{"compound": "CaScRh2 intermetallic", "space_group": "P4/mmm", "method": "DFT (PBEsol)", "lowest zone-center optical phonon frequency (negative if imaginary) [1/cm]": 114.1, "e-ph resistivity at 300 K (I ∥ ab) [μΩ·cm]": 3.544, "phonon-limited resistivity along the c axis at 300 K [μΩ·cm]": 3.990, "e-ph coupling constant": 0.104, "electronic MFP λe (T = 300 K) [nm]": 34.79}
{"compound": "titanium niobium tantalum carbide TiNb2TaC4", "space_group": "Pmmm", "method": "PET-MAD-S 1.6 (machine-learned potential)", "remark": "without LO-TO splitting", "ω_max(Γ) [1/cm]": 646}
{"compound": "Y4ZrCu", "space_group": "P4/mmm", "system": "on the lattice of Sc4ZrCu", "method": "DFT (r2SCAN)", "D(E) averaged from about 0.2 eV below to about 0.2 eV above EF [states/eV per atom]": 1.013, "free-carrier plasma energy averaged over all directions [eV]": 3.782, "Drude plasma frequency for light polarized in the basal plane [eV]": 4.176, "free-carrier plasma energy in the c direction [eV]": 2.834, "ρ × λ (directional average) [10⁻¹⁶ Ω m²]": 12.66, "ab-plane ρ × λ [10⁻¹⁶ Ω m²]": 10.23}
{"compound": "Zr2As", "space_group": "I4/mmm", "system": "+2% uniaxial strain along [001], other dimensions held", "method": "DFT (r2SCAN)", "D(E) averaged from about 0.2 eV below to about 0.2 eV above EF [states/eV per atom]": 0.563, "energy relative to the unstrained structure [meV atom⁻¹]": 5.612, "uniaxial stress σ (positive in tension) [GPa]": 4.436}
{"compound": "α-iron disilicide", "system": "uniaxial strain ∥ [001]: -2%", "method": "vdW-DF3-opt1", "D(E) averaged from about 0.2 eV below to about 0.2 eV above EF [states/eV per atom]": 0.387, "mean Fermi velocity ⟨vF⟩ [10⁵ m/s]": 2.141, "energy relative to the unstrained structure [meV atom⁻¹]": 6.732, "uniaxial stress σ (positive in tension) [GPa]": -9.005}
{"compound": "potassium rubidium thallium iodide KRbTlI3", "space_group": "C2/c", "method": "DFT (PBEsol)", "average high-frequency dielectric constant": 3.779, "n_avg (long-wavelength limit, mean over directions)": 1.944}
{"compound": "SrLi6F8", "space_group": "R-3", "method": "B3LYP", "calculated E_gap [eV]": 10.1}
{"compound": "HfZr2Ag", "space_group": "Cmmm", "method": "LAK", "D(E) averaged from about 0.4 eV below to about 0.4 eV above EF [states/eV per atom]": 0.802}
{"compound": "Ca2RuZnO6", "space_group": "I4/m", "system": "on the lattice of Sr2RuZnO6", "method": "DFT (r2SCAN)", "net spin moment [μ_B/atom]": 0.2}
{"compound": "Mg4ZnCu3 intermetallic", "space_group": "P4/mmm", "method": "DFT (PBEsol)", "D(E) averaged from about 0.2 eV below to about 0.2 eV above EF [states/eV per atom]": 0.269}
{"compound": "Na4HF3", "space_group": "Pm-3m", "method": "DFT (r2SCAN)", "enthalpy of formation [eV/atom]": -2.3}
{"compound": "Pt3Cd", "space_group": "Pm-3m", "system": "+0.8% biaxial strain in the (001) plane", "method": "hybrid DFT (HSE06)", "remark": "without LO-TO splitting", "ω_max(Γ) [1/cm]": 191}
{"compound": "SnCGeSi5", "space_group": "Pmm2", "system": "sheared by +4.5% between the [001] and [010] axes", "method": "DFT (r2SCAN)", "lowest zone-center optical phonon frequency (negative if imaginary) [1/cm]": 76.59}
{"compound": "Rh4NiAu", "space_group": "P4/mmm", "method": "GAM", "cell volume per atom [Å^3/atom]": 14}
{"compound": "strontium gallium sulfide SrGa4S7", "space_group": "C2/c", "method": "r²SCAN+D4", "remark": "doubtful", "orientationally averaged effective hole mass (harmonic average) [m0]": 1.200}
{"compound": "Cu3Ag intermetallic", "space_group": "I4/mmm", "system": "in the Pd3Ag lattice", "method": "DFT (r2SCAN)", "room-temperature resistivity [μΩ·cm]": 6}
{"compound": "ordered Zn0.5Cd0.25Hg0.25S0.75Se0.25", "space_group": "Amm2", "system": "+1.5% isotropic strain within the (100) plane", "method": "PET-OMat-S (machine-learned potential)", "energy relative to the unstrained structure [meV atom⁻¹]": 3.487, "mean in-plane stress σ∥ (positive = tensile) [GPa]": 1.510}
{"compound": "Ag2CdSiTe4", "space_group": "I-42m", "system": "in the Ag2ZnSiTe4 lattice", "method": "DFT (PBEsol)", "remark": "without LO-TO splitting", "ω_max(Γ) [1/cm]": 368}
{"compound": "Na2CdSnS4", "space_group": "I-4", "method": "hybrid DFT (HSE06)", "calculated E_gap [eV]": 3.0}
{"compound": "K4BaSnSe2Te2", "space_group": "Pm", "method": "DFT (r2SCAN)", "CBM effective mass [m0]": 0.79}
{"compound": "reidite (ZrSiO4)", "space_group": "I41/a", "system": "+2.4% biaxial strain in the (001) plane, other dimensions held", "method": "DFT (PBEsol)", "remark": "without LO-TO splitting", "ω_max(Γ) [1/cm]": 807, "experiment": "unstrained ZrSiO4 (I41/a): highest zone-centre phonon = 887 cm⁻¹ (298 K, Raman)"}
{"compound": "AuInSTe", "space_group": "I212121", "method": "hybrid DFT (HSE06)", "calculated E_gap [eV]": 0.2}
{"compound": "SrN3Br", "space_group": "P21/m", "method": "DFT (PBEsol)", "lowest zone-center optical phonon frequency (negative if imaginary) [1/cm]": 76.49, "average high-frequency dielectric constant": 3.546, "n_avg (long-wavelength limit, mean over directions)": 1.883}
{"compound": "LaAlCN2O2", "space_group": "P3m1", "method": "DFT (r2SCAN)", "cell volume per atom [Å^3/atom]": 13}
{"compound": "B3GaN4", "space_group": "P3m1", "method": "r²SCAN+D4", "orientationally averaged effective hole mass (harmonic average) [m0]": 0.899}
{"compound": "orthorhombic copper germanide", "system": "+1.5% isotropic strain within the (001) plane", "method": "hybrid DFT (HSE06)", "remark": "doubtful", "energy relative to the unstrained structure [meV atom⁻¹]": 3.225}
{"compound": "SiGeO4", "space_group": "C2221", "method": "M05-2X", "calculated E_gap [eV]": 9.9}
{"compound": "gold rhodium sulfide AuRhS2", "space_group": "R-3m", "method": "DFT (PBEsol)", "cell volume per atom [Å^3/atom]": 19}
{"compound": "BaSrMgWO6", "space_group": "F-43m", "system": "at 5 GPa", "method": "hybrid DFT (HSE06)", "calculated E_gap [eV]": 4.4}
{"compound": "Ni2In intermetallic", "space_group": "Fd-3m", "method": "hybrid DFT (HSE06)", "calculated E_gap [eV]": 0.0}
{"compound": "Pt3Al intermetallic", "space_group": "Pm-3m", "system": "uniaxial strain ∥ [111]: -0.75%", "method": "DFT (PBEsol)", "lowest zone-center optical phonon frequency (negative if imaginary) [1/cm]": 102.4}
{"compound": "ordered Al0.5Sc0.5N", "space_group": "P-4m2", "method": "TPSS", "calculated E_gap [eV]": 2.1}